DFT results

hybrid DFT (HSE06) run on Ti2Pd3Ag [P4/mmm], (101) facet, 11.0 Å film (remark: doubtful: it includes the strain energy of another functional's geometry) finished: surface energy σ = 1.6 J m⁻²
rev-vdW-DF2 run on HfZr3NbN5 [R3m], neutral Zr vacancy (site 1 of 3), 30-atom cell finished: electronic density of states near the Fermi level (within about 0.4 eV) = 0.325 states/eV per atom
DFT (r2SCAN) run on ScZn3GaO6 [R3m], neutral Ga antisite on the Zn site (GaZn) (site 3 of 3), 33-atom cell finished: calculated largest energy gap near the Fermi level = 1.946 eV, calculated gap between the highest occupied and lowest unoccupied levels = 0.000 eV
DFT (PBEsol) run on RuIr3 [R-3m], (11-20) facet, 6.7 Å film finished: surface energy σ = 3.4 J m⁻²
HSE12s run on InSnBi [P3m1], (11-20) facet, 5.1 Å film finished: calculated bandgap = 0.0 eV
hybrid DFT (HSE06) run on GaAl4As2Sb3 [I-4m2], Zn replacing Ga (ZnGa), 1 in 5 finished: energy of substitution = 0.8 eV
hybrid DFT (HSE06) run on InAu3 [Fm-3m] finished: calculated bandgap = 0.0 eV
DFT (r2SCAN) run on YPo [Fm-3m], Bi replacing Po (BiPo), 12.5% Bi finished: electronic density of states near the Fermi level (within about 0.4 eV) = 0.609 states/eV per atom
DFT (r2SCAN) run on RbNaPb2As2 [P3m1], (11-20) facet, 6.4 Å film finished: electron affinity (EA) = 3.1 eV
DFT (r2SCAN) run on Fe2CoPt [I-4m2], (100) facet, 3.6 Å film finished: net magnetic moment μ = 2.2 μB per atom
hybrid DFT (HSE06) run on ordered Ge0.6Si0.4 [C2/c], Ga replacing Ge (GaGe) (site 1 of 3), 1 in 18 (remark: doubtful: it includes the strain energy of another functional's geometry) finished: energy of substitution = 0.7 eV
DFT (r2SCAN) run on TaNi7As2 [I4/mmm], neutral Ta antisite on the Ni site (TaNi) (12-fold site), 50-atom cell, from the pure elements finished: formation energy = 1.1 eV
DFT (r2SCAN) run on BaCaAu2Sb2 [C2/m] finished: a = 8.171 Å, lattice parameter b = 4.720 Å, c = 8.771 Å, ρ_calc = 8.000 g/cm3, mean nearest-neighbour distance = 2.967 Å, average distance d_avg from Sb to the 3 nearest atoms = 2.733 Å
DFT (r2SCAN) run on Mg3RuPd2Ge3 [P-62m] finished: bulk modulus = 112 GPa
hybrid DFT (HSE06) run on Ta2TiVFe2 [C2/m] finished: electronic density of states near the Fermi level (within about 0.4 eV) = 0.505 states/eV per atom, Voigt–Reuss–Hill shear modulus = 95.96 GPa, VRH-averaged elastic modulus E = 251.9 GPa, Poisson's ratio (Voigt–Reuss–Hill average) = 0.312, longitudinal sound velocity vl (polycrystalline) = 5.582 km s⁻¹, transverse acoustic velocity vT in polycrystalline form = 2.917 km s⁻¹
hybrid DFT (HSE06) run on YPtP [P-6m2], Hf replacing Y (HfY), 1 in 12 (remark: doubtful: it includes the strain energy of another functional's geometry) finished: energy of substitution = 1.3 eV
TPSS run on ScGaAl6N8 [Pm] finished: calculated largest energy gap near the Fermi level = 3.667 eV, calculated gap between the highest occupied and lowest unoccupied levels = 3.667 eV
HSE06+D3(BJ) run on ordered In0.625Ga0.375Se [Pm], neutral vacant Se site (VSe) (site 8 of 8), 32-atom cell, from the pure elements (remark: doubtful: it includes the strain energy of another functional's geometry) finished: formation energy = 2.7 eV
HSE06+D3 run on titanium trisulfide [Cmcm] finished: calculated min. direct gap = 0.995 eV, harmonic average of the effective mass of holes over crystal directions = 0.608 m0 [lab value: TiS3 (P21/m): optical gap 1.07 eV (at an unstated temperature, from the photocurrent's spectrum, on interconnected ribbons), hole mass 0.37 m_e (along a, nano-ARPES)]
DFT (PBEsol) run on Hf3Zr3AlBi2 [P-62m], neutral Al-on-Bi antisite, 27-atom cell, from the pure elements finished: formation energy = 0.5 eV
DFT (PBEsol) run on AuBiAs [P2_13], (001) facet, 13.1 Å film finished: calculated bandgap = 0.0 eV
DFT (r2SCAN) run on TaNb2Mo2Si10 [Fmmm], (001) facet, 11.4 Å film finished: electronic density of states near the Fermi level (within about 0.2 eV) = 0.482 states/eV per atom
OFR2 run on YRhAu2 [I-4m2] finished: electronic density of states near the Fermi level (within about 0.2 eV) = 0.387 states/eV per atom, Fermi velocity averaged over the Fermi surface = 5.265 10⁵ m/s
MS1 run on Hf2Ge [I4/mcm], Cr replacing Ge (CrGe), 1 in 8 finished: energy of substitution = 3.2 eV